PBE+D2 gives tetragonal Sr₂ZrTiO₆ (P4/mbm) (remark: doubtful: it includes the strain energy of another functional's geometry) a ΔH_f of -3.36 eV atom⁻¹. DFT (PBEsol) gives tetragonal Cd₂InSbO₂ (I4/mmm) a calculated density of 7.411 g/cm^3, a mean distance to the closest neighbouring atom of 2.380 Å, a unit cell dimension a of 4.340 Å, a cell parameter along the c axis of 11.74 Å and an average distance from the Sb site to its 4 nearest neighbors of 3.069 Å. DFT (PBEsol) gives CuRh2Se4 (Fd-3m) (-0.5% biaxial strain in the (110) plane) (remark: doubtful: the average over energy may be far from the value at the Fermi level itself, and can even change the other way) an electronic DOS in a window of about ±0.4 eV centered on the Fermi energy of 0.436 states/eV per atom. DFT (PBEsol) gives trigonal RuIr₃Ni₂ (P3m1) an electronic DOS in a window of about ±0.2 eV centered on the Fermi energy of 1.285 states/eV per atom. vdW-DF gives FeMnSSe (R3m) (-2.4% biaxial strain in the (10-10) plane) a magnetization M of 1.25 μ_B/atom. DFT (PBE) predicts that RbVO2 (P4/mmm) has an electronic DOS in a window of about ±0.2 eV centered on the Fermi energy of 0.896 states/eV per atom, an avg. Fermi velocity v_F of 1.547 10⁵ m/s, a spin polarization P close to the Fermi level of 100 % and a maximum local spin moment of 2.587 μ_B. RPBE gives trigonal SnSiC₂ (P3m1) a hole eff. mass (directional harmonic avg.) of 0.454 mₑ. DFT (PBEsol) predicts that trigonal InGaPAs (P3m1) (-0.5% biaxial strain in the (11-20) plane) has a strain energy of 0.552 meV atom⁻¹ and an avg. in-plane stress (+ = tension) of -0.683 GPa. HSEsol predicts that rhombohedral MgGeN₂ (R3̄m) (-0.8% uniaxial strain along [0001]) has a calculated band gap of 3.46 eV. When MgGeN2 (Pna21) is measured, the band gap is 4.28 eV (film, optical transmittance). DFT (PBE) predicts that InScAl4N6 (Cm) has a calculated band gap of 2.63 eV. SevenNet-0 (machine-learned potential) gives CdSnSi2O7 (C2) a ΔH_f of -2.21 eV atom⁻¹. Stillinger-Weber (force field) gives 18R-ZnS (R3m) (-0.5% uniaxial strain along [0001]) an atomic volume of 19.7 Å3/atom. In experiments on unstrained ZnS (16-layer polytype, P63mc), the volume is 19.78 Å³/atom (diffraction). DFT (PBE) predicts that trigonal AlSbO₄ (P3₁21) (+3% biaxial strain in the (0001) plane) has a calculated E_g^dir of 2.715 eV. DFT (PBEsol) gives rhombohedral LiAgTaNbO₆ (R3) a calculated density of 7.060 g/cm^3, a mean distance to the closest neighbouring atom of 1.978 Å, a unit cell dimension a of 5.335 Å, a cell parameter along the c axis of 13.88 Å and an average distance from the Ag site to its 6 nearest neighbors of 2.506 Å. PET-OMAD-S (machine-learned potential) predicts that monoclinic PtPdMg₂ (C2/m) has a Voigt–Reuss–Hill shear modulus of 37.98 GPa, an E_Hill of 102.5 GPa, a Poisson's ratio (Voigt–Reuss–Hill average) of 0.350, an aggregate compressional wave velocity V_P of 4.244 km/s, a polycrystalline transverse sound velocity of 2.039 km/s and a Debye temperature derived from elastic moduli of 271.4 K. SevenNet-l3i5 (machine-learned potential) predicts that orthorhombic KCuH₂O₂ (Amm2) (remark: without LO-TO splitting) has a highest-frequency Γ mode without LO–TO splitting of 3797 cm-1. DFT (PBEsol) predicts that cubic PbCaHfSnO₆ (F4̄3m) has a ΔH_f of -2.43 eV atom⁻¹. PBE+U predicts that AgCu2CrO4 (C2/c) has a maximum local spin moment of 1.970 μ_B. CHGNet 0.3.0 (machine-learned potential) predicts that orthorhombic BaCaTi₂O₆ (Imm2) (-1% biaxial strain in the (100) plane) has an atomic volume of 12.8 Å3/atom. DFT (PBEsol) gives cubic HfZr₃Se₈ (P4̄3m) (remark: doubtful) a hole eff. mass (directional harmonic avg.) of 0.325 mₑ. MACE-MPA-0 (machine-learned potential) predicts that hcp Ta has an atomic volume of 18.6 Å3/atom. As measured, Ta (P-421m) has a volume of 18.41 Å³/atom (diffraction). PET-OMAD-S (machine-learned potential) predicts that rhombohedral Ga₂Al₃N₄As (R3m) (remark: without LO-TO splitting) has a highest-frequency Γ mode without LO–TO splitting of 753 cm-1. PET-MAD-S 1.6 (machine-learned potential) gives rhombohedral Na₂HCl (R3̄m) (+3% biaxial strain in the (0001) plane) an atomic volume of 19.3 Å3/atom. DFT (PBE) gives TlGaSeTe (Fmmm) (+2% uniaxial strain along [100], other dimensions held) a mean distance to the closest neighbouring atom of 2.774 Å, a minimum first-shell distance around Tl of 3.438 Å and a longest Tl bond length in the first coordination shell of 3.609 Å. BLYP gives tetragonal Ba₂PNbO₆ (P4/mmm) an electronic DOS in a window of about ±0.2 eV centered on the Fermi energy of 0.062 states/eV per atom. MACE-MPA-0 (machine-learned potential) gives hexagonal Rh₅B₄ (P6₃/mmc) (+1% uniaxial strain along [11-20]) an atomic volume of 10.9 Å3/atom. Experiment gives unstrained Rh5B4 (P63/mmc) a volume of 10.72 Å³/atom (diffraction). PET-OMAD-S (machine-learned potential) predicts that tetragonal LuNbO₄ (P4̄m2) (remark: without LO-TO splitting) has a highest-frequency Γ mode without LO–TO splitting of 592 cm-1. rSCAN gives triclinic SrFe₂P₄O₁₄ (P1̄) (+3% biaxial strain in the (001) plane) (remark: not the ground state) a calculated band gap of 1.67 eV. DFT (PBEsol) gives cubic TiAs (Fm3̄m) an elastic constant C44 of 41.26 GPa, a Poisson's ratio (Voigt–Reuss–Hill average) of 0.275, an aggregate compressional wave velocity V_P of 6.017 km/s, a polycrystalline transverse sound velocity of 3.352 km/s and a Debye temperature derived from elastic moduli of 433.5 K. DFT (PBEsol) gives monoclinic Si₃N₂P₂ (P2₁/m) an atomic volume of 14.3 Å3/atom. BLYP gives a two-dimensional (2D) nanosheet of TaSnS₄ a workfunction of 5.48 eV. DFT (r2SCAN) gives monoclinic K₂SnGeCl₆ (Pm) an atomic volume of 30.1 Å3/atom.